DFT results

formula; symmetry; theory; atomic volume [A^3/atom]; experiment
Cu2 O8 Tl3 V2; No. 2; r²SCAN+U; 16.6; -
wurtzite-derived CdGeN2; -; r2SCAN; 13.2; -
As1 Sb1; No. 186; HSE06; 40.6; As1 Sb1 (R-3m): volume 25.35 Å³/atom (diffraction)
Ag2 Au2 Se4 Si1; No. 23; r²SCAN+rVV10; 23.4; -
Hf3 N6 Ta1 Ti2; No. 187; r2SCAN; 10.8; -
As2 In2 Sr1; No. 194; r2SCAN; 28.5; -
K2 Na1 O4 P1; No. 62; r2SCAN; 15.1; -
La1 Nb11 O29 W1; No. 8; r2SCAN; 13.8; -
Os3 W1; No. 194; r2SCAN; 14.4; -
Ge1 Li6 Sn1; No. 123; PBEsol; 15.9; -
rock-salt ZrN; Fm-3m; r²SCAN+rVV10; 12.0; volume 11.99 Å³/atom (diffraction)
Ba4 Ir1 Pt1; No. 166; r2SCAN; 45.0; -
Cd1 Cs1 Te2; No. 14; r²SCAN+rVV10; 39.4; -
Al3 Cu1 Se1; No. 166; PBEsol; 19.0; -
Na2TlW2Mo2O12; Pmma; r2SCAN; 12.3; -
Si2 Te3; No. 12; HSE06; 39.2; -
Sr3Ir2O8; P-62c; r2SCAN; 14.2; -
In20 O32 Sn1 Zn3; No. 215; r²SCAN+rVV10; 13.6; -
Al1 Hf1 Te3; No. 148; r2SCAN; 32.3; -
Mg3ZnPo4; P-43m; r²SCAN+rVV10; 35.0; -
O6 Pt2 Ti1; No. 136; HSE06; 10.6; -
Cs2 Ge1 Hg1; No. 63; r²SCAN+rVV10; 39.7; -
O1 Sn1; No. 186; r2SCAN; 21.7; O1 Sn1 (P4/nmm): volume 17.46 Å³/atom (diffraction)
Al1 Au1 In1; No. 166; r2SCAN; 20.7; -
As8 Ga2 Mn6 Na3 V1; No. 164; r2SCAN; 20.5; -
B3 O12 Pa1 Ta2; No. 70; r2SCAN; 9.5; -
Au1 H2 Y1; No. 129; PBEsol; 12.2; -
c-Zr3N4; No. 220; r²SCAN+rVV10; 11.0; volume 10.94 Å³/atom (diffraction)
Rb6PtGe2O2S6; P-1; rev-vdW-DF2; 26.3; -
Ga4 In1 N5; No. 4; HSE06; 12.1; -
(SF3)(BF4); P63mc; HSE06+D3; 16.4; (SF3)(BF4) (Pnma): volume 13.77 Å³/atom (diffraction)
Al1 In1 S2; No. 140; r²SCAN+rVV10; 22.7; -